First-principles data

We ran DFT (PBEsol) on a tin atom occupying a phosphorus lattice site (next to 4 Al) in In2Al5P3As4 (R3m, rhombohedral) (1 in 9) (remark: doubtful: it relaxed to a cell whose proportions differ from the given one's by over 8%) and found that its net spin magnetic moment per cell is 1 μ_B and its max. atomic spin moment m_s is 0.138 μ_B.

We ran HSE06 hybrid DFT on the (11-20) surface of PtNi3 (R-3m) (6.5 Å film) (remark: doubtful: it includes the strain energy of another functional's geometry) and found that its surface formation energy is 1.74 J/m^2.

When a neutral Co vacancy in TiCoAl (I4mm) (27-atom cell, from the pure elements) is calculated with r2SCAN meta-GGA, the defect formation energy is 1.22 eV.

When the (001) facet of YGaF6 (Fm-3m, cubic) (12.2 Å film) is calculated with DFT (PBEsol), the EA is 3.35 eV.

When neutral argon in an interstitial position in Cs3K2AuAs2 (R-3m, rhombohedral) (32-atom cell, from the pure elements) is calculated with DFT (PBEsol), the defect formation energy is 1.48 eV.

We ran sX-LDA on the (010) facet of Fr4RbBr5 (Immm, orthorhombic) (14.5 Å film) and found that its calculated smallest direct gap is 4.473 eV.

When an arsenic atom occupying a silicon lattice site (next to 3 Mo, 5 Si and 2 W) in W3MoGe2Si6 (C2/m, monoclinic) (1 in 18) is calculated with DFT (PBEsol), the substitution energy is 1.07 eV.

When neutral lithium in an interstitial position in AmCl3 (americium(III) chloride) (P6_3/m, hexagonal) (24-atom cell) is calculated with PBEsol+SOC, the net spin magnetic moment per cell is 34.84 μ_B, the max. atomic spin moment m_s is 5.788 μ_B and the max. abs. orbital moment on a single atom is 1.603 μ_B.

When the (110) facet of CaPtP (Pmc2_1, orthorhombic) (11.5 Å film) is calculated with HISS, the calculated smallest direct gap is 0.339 eV.

We ran r2SCAN meta-GGA on the (11-20) facet of Rh4Co (R-3m, rhombohedral) (7.9 Å film) and found that its mean nearest-neighbour (NN) spacing is 2.511 Å, its z_max − z_min of the slab's atomic positions is 6.488 Å and its smallest interatomic separation is 2.366 Å.

We ran WC on a (110)-oriented film of MgSbSe2Br (about 11 Å thick (on the ordered crystal's own axes), with Cl for the outermost Br) and found that its EA is 4.17 eV.

When PuSb (Fm-3m) is calculated with BLYP, the net magnetization is 2.50 μB per atom. Experimentally, it has a saturation moment per atom of 0.335 μB (magnetization along the easy [100] axis).